Calculated properties

crystal & symmetry & system & theory & result \\
\hline
Cu$_3$PSe$_4$ & No. 215 & - & r²SCAN+rVV10 & shear modulus μ 26 GPa; E-modulus 70 GPa \\
NbSbO5 & P-1 & - & HSE06 hybrid DFT & calculated E$_g$ 4.1 eV \\
ScIn(BO3)2 & R-3 & (10-14) surface & r2SCAN meta-GGA & surface energy σ 0.9 J/m2 \\
TlSbO$_2$ & No. 9 & - & r²SCAN+rVV10 & K$_0$ 21 GPa \\
NaRhS$_2$ & No. 166 & - & r2SCAN meta-GGA & net magnetization 0.0 μB/atom \\
HfTi3N4 & P63/mmc & - & r2SCAN meta-GGA & E$_{form}$ -1.9 eV per atom \\
CdZn(NH$_2$)F$_3$ & No. 36 & (112)-oriented surface & r2SCAN meta-GGA & surface energy σ 0.4 J/m2 \\
LaAlN$_2$ & No. 122 & - & r²SCAN+D4 & shear modulus μ 61 GPa; E-modulus 161 GPa \\
LaMgSiPS$_6$ & No. 146 & - & an estimate of Ce³⁺'s light (r²SCAN+U ΔSCF and a learned potential's force constants, scaled to measurement) & estimated E$_{em}$ (Ce³⁺, 5d→4f) 2.29 eV \\
B1 BaO & - & - & r2SCAN meta-GGA & hydrogenic donor binding energy 3.7 meV; effective donor Bohr radius a$_D$ 33.2 Å; static permittivity ε$_s$ in the screened Coulomb potential of a point charge 59.3 \\
Sr$_3$Pb$_2$SnTe$_6$ & No. 12 & (131)-oriented surface & r2SCAN meta-GGA & surface energy σ 0.2 J/m2 \\
Cu$_3$Sb & No. 14 & - & r2SCAN meta-GGA & calculated E$_g$ 0.0 eV \\